DFT results

HSE06@PBE predicts that a neutral Al-on-In antisite in InAlN2 (I-42d) (32-atom cell) has a computed widest gap in the density of states around EF of 2.770 eV and a computed energy separation between the highest filled and lowest empty states of 2.770 eV. In the lab, Al0.5In0.5N (alloy, wurtzite, P63mc) shows an optical gap of 2.56 eV (film, sputtered on sapphire, degenerate n-type 10^20-10^21 cm-3, Burstein-Moss shifted).
PET-OMAD-S (machine-learned potential) predicts that Pd2GeSi (Pmc21) has a bulk elastic modulus of 147 GPa.
DFT (PBEsol) gives the (010) surface of VGeO4 (Cmmm, orthorhombic) (6.4 Å film) a γ_surf of 0.5 J m⁻².
TPSS gives the (0001) surface of hexagonal ZnTiO3 (9.4 Å film) (remark: doubtful: it includes the strain energy of another functional's geometry) a γ_surf of 0.5 J m⁻².
DFT (PBE) predicts that neutral interstitial Zn (Zn_i) in intermetallic SrZn13 (Fm-3c, cubic) (28-atom cell, Sr-rich) (remark: doubtful: it includes the strain energy of another functional's geometry) has a defect formation enthalpy ΔHf of 3.9 eV.
optB86b-vdW predicts that the (010) surface of indium antimonide (InSb) (Pmmn, orthorhombic) (12.2 Å film) has an electronic DOS in a window of about ±0.2 eV centered on the Fermi energy of 0.575 states/eV per atom.
PET-OMAD-S+D3(BJ) (machine-learned potential) gives the (0001) surface of β-Si3N4 (P6_3/m, hexagonal) (5.8 Å film) a γ_surf of 3.1 J m⁻². Experimentally, Si3N4 (phase not stated) has a mean surface energy of 1.8 J/m² (powder, clean, not oxidised).
DFT (PBE) gives the (110) surface of intermetallic W2CoNi (Pmmm, orthorhombic) (4.3 Å film) a γ_surf of 2.5 J m⁻².
revPBE+D3(BJ) gives neutral antisite P on the Ga sublattice (P_Ga) in ordered In0.25Ga0.25Al0.5P (R3m, rhombohedral) (32-atom cell, from the pure elements) (remark: doubtful: it includes the strain energy of another functional's geometry) a defect formation enthalpy ΔHf of 2.5 eV.
HSE06@PBE predicts that a 2D sheet of WSeTe (P6_3mc, hexagonal) (1 layer) (remark: doubtful) has a VBM depth below vacuum of 5.5 eV.
HSE06 hybrid DFT gives a 2D sheet of zirconium titanium tin sulfide (ZrTi2SnS8) (P2, monoclinic) (2 layers) (remark: doubtful: the cells may differ in a second way, such as a distortion that only some of them made, so their differences needn't come from the stated change) a VBM depth below vacuum of 6.8 eV.
DFT (PBE) predicts that beta-Ga2Se3 has a lattice constant a of 6.810 Å, a b of 11.98 Å, a c-axis length of 6.774 Å and a β angle of the conventional unit cell of 108.6 °. When it is measured, a = 6.661, b = 11.652, c = 6.649 Å (X-ray powder diffraction, on the paper's own axes).
HSE06@PBE gives a 2D sheet of lithium gallium chloride (LiGaCl4) (C2/m, monoclinic) (3 layers) a computed electronic band gap of 4.6 eV.
PBE+SOC predicts that Sn substituting for In in wurtzite InN (P63mc) (25% Sn) has a computed energy separation between the highest filled and lowest empty states of 0.000 eV.
MACE-MPA-0 (machine-learned potential) predicts that scandium aluminum nitride (ScAl2N3) (Cc, monoclinic) has a shear modulus (VRH average) of 78.96 GPa, a modulus of elasticity (Hill average) of 202.6 GPa, a maximum zone-centre vibrational frequency of the computational cell of 696.1 cm-1, a VRH Poisson's ratio of 0.283, a longitudinal acoustic velocity (polycrystalline average) of 8.784 km s⁻¹ and a transverse acoustic velocity vT in polycrystalline form of 4.832 km s⁻¹.
HSE06@PBE gives the (10-10) surface of gallium aluminum nitride (Ga5AlN6) (P31m, trigonal) (9.5 Å film) a computed direct band gap of 3.350 eV.
r2SCAN meta-GGA gives the (001) surface of ThPd (Pnma) (5.8 Å film) an electronic DOS in a window of about ±0.2 eV centered on the Fermi energy of 1.383 states/eV per atom.
r2SCAN meta-GGA predicts that a neutral Mn vacancy (V_Mn) in MnTiO3-II (40-atom cell, from the pure elements) (remark: doubtful: it includes the strain energy of another functional's geometry) has a defect formation enthalpy ΔHf of 3.2 eV.
DFT-LDA gives the (010) surface of Zr3CN2 (Immm, orthorhombic) (6.9 Å film) a computed electronic band gap of 0.0 eV.
PBE0@PBE gives a sheet of skippenite (Bi2Se2Te) (R-3m) (3 layers) a computed electronic band gap of 1.6 eV. Experimentally, bulk Bi2Se2Te (alloy, R-3m) has a band gap of 0.25 eV (ARPES at 10-80 K).
DFT (PBE) gives the (001) surface of rock-salt InP (Fm-3m, cubic) (8.2 Å film) a computed electronic band gap of 0.0 eV. Experimentally, InP (phase not stated) has a band gap of 1.35 eV (direct, unstrained).
DFT (PBE) gives Pb substituting for Al in AlP (I-4m2) (under -0.8% of biaxial strain in the (001) plane, 25% Pb) a lattice constant a of 3.866 Å, a c-axis length of 5.947 Å, an average nearest-neighbor distance at the 4-coordinate dopant site of 2.707 Å and a lattice volume change on a per-atom basis of 7.257 %.
optB88-vdW gives a Bi substitutional on Te (Bi_Te) in platinum telluride (PtTe2) (P-3m1, trigonal) (1 in 18) (remark: doubtful: it includes the strain energy of another functional's geometry) a substitution energy of 0.0 eV.
DFT (PBEsol) gives the (10-10) surface of wurtzite BP (11.0 Å film) a γ_surf of 1.7 J m⁻².